PBEsol gives a neutral Sn-on-Hf antisite in HfSnO4 (Cmmm) (under -0.75% of biaxial strain in the (001) plane ({001} on the underlying tetragonal axes), 24-atom cell, from the pure elements) (remark: doubtful) a defect formation enthalpy ΔHf of 5.69 eV. PBE predicts that monoclinic Si4CGe3 (Cm, #8) has a computed VBM–CBM gap of 0.00 eV. PET-OMat-S (machine-learned potential) predicts that the (100) surface plane of tetragonal La2Ni2In (P4/mbm, #127) (11.3 Å film) has a γ_surf of 0.95 J m⁻². PBEsol gives the (010) surface plane of orthorhombic TaWGeSi3 (Amm2, #38) (6.9 Å film) a DOS near EF (about ±0.2 eV) of 0.683 states/eV per atom. WC predicts that monoclinic InGa3Al2N6 (Cm, #8) has an E_f of -0.93 eV per atom. PET-OMAD-S (machine-learned potential) predicts that trigonal InGaAlN3 (P3m1, #156) (remark: without LO-TO splitting) has a highest-frequency Γ mode without LO–TO splitting of 750 cm⁻¹. PBE predicts that As_{Si} in orthorhombic PtSi (1 in 16) has a substitution energy E_sub of 1.13 eV. PBE predicts that the (11-20) surface of C3Si5 (R3m) (7.9 Å film) has a γ_surf of 1.39 J m⁻². MACE-MPA-0 (machine-learned potential) predicts that rock-salt InSe has an atomic volume of 26.5 Å³/atom. PBE gives the (11-20) surface plane of trigonal BaMg2P2 (P-3m1, #164) (13.2 Å film) a γ_surf of 0.72 J m⁻². PBEsol predicts that the (0001) surface plane of alpha-quartz GeO2 (9.5 Å film) has an average nearest-neighbor distance ⟨dNN⟩ of 1.760 Å, a geometric slab thickness excluding atomic radii of 7.151 Å and a shortest interatomic distance of 1.752 Å. PBEsol predicts that the (11-20) surface plane of trigonal In2NP (P3m1, #156) (9.5 Å film) has a conduction band minimum below the vacuum level of 4.74 eV. In the lab, Cu2O (cuprite, Pn-3m) shows an electron affinity of 3.1 eV (300 K, approximate value). PBEsol predicts that the (111) surface of Cu2O (Pn-3m) (7.3 Å film) has a conduction band minimum below the vacuum level of 4.31 eV. LDA gives TiCr3Fe4S8 (P-3m1) (remark: not the ground state; doubtful: it includes the strain energy of another functional's geometry) an E_mix (ref. TiFeS2 and CrFeS2, both P-3m1) of 1.917 meV atom⁻¹. r2SCAN predicts that cubic CuAg3 (Pm-3m, #221) has a bulk modulus B0 of 115 GPa. PBE gives monoclinic ZrHf5C2N4 (C2/m, #12) a mean N–neighbor distance (6 nearest neighbors) of 2.297 Å and a mean C–neighbor distance (6 nearest neighbors) of 2.286 Å. PBE predicts that neutral V_{N} (site 1 of 6) in trigonal In2Ga3AlN6 (P3m1, #156) (36-atom cell, from the pure elements) has a defect formation enthalpy ΔHf of 1.11 eV. PBE gives the (001) surface plane of orthorhombic ZrRuP (Pnma, #62) (3.6 Å film) a vacuum work function of 2.87 eV. In experiments on HfC (Fm-3m), the work function is 4.63 eV. PBE gives the (001) surface plane of B1 HfC (20.9 Å film) a vacuum work function of 4.07 eV. PBE gives the (100) surface plane of orthorhombic GaAl2As3 (Imm2, #44) (8.0 Å film) an ionization potential (IP) of 5.23 eV. PBE gives the (10-10) surface plane of trigonal In2AlP3 (P-3m1, #164) (13.2 Å film) a DOS near EF (about ±0.2 eV) of 0.266 states/eV per atom. PBE+D3(BJ) gives a sheet of monoclinic HfTiS2Se2 (Pm, #6) (1 layer) an average nearest-neighbor distance ⟨dNN⟩ of 2.496 Å, a thickness t measured between outermost atomic centres of 3.055 Å, a cell parameter a of 3.557 Å and a b lattice parameter of 6.152 Å. r²SCAN0 predicts that α-Ga4GeO8 (C2/m) has a computed maximum gap around the Fermi energy of 5.362 eV and a computed energy gap between occupied and unoccupied states of 5.362 eV. Measurements on MoS2 (P63/mmc) find an electron affinity of 4 eV. HSE06@PBE gives a sheet of 3R-MoS2 (R3m) (2 layers) (remark: doubtful) a conduction band minimum below the vacuum level of 3.77 eV.